DFT results

* HfSn₂GeO₈ (Pm, no. 6), same cell size and shape as HfTi₂GeO₈: HSE06 calculated E_g (direct) 4.155 eV
* yttrium tantalate (YTaO₄) (P4̄m2, no. 115): HSE06@PBE calculated E_g (direct) 4.802 eV [experiment: YTaO4 (C2/c): optical gap 5.0 eV (single crystal, absorption edge from Tauc plots of polarized transmittance)]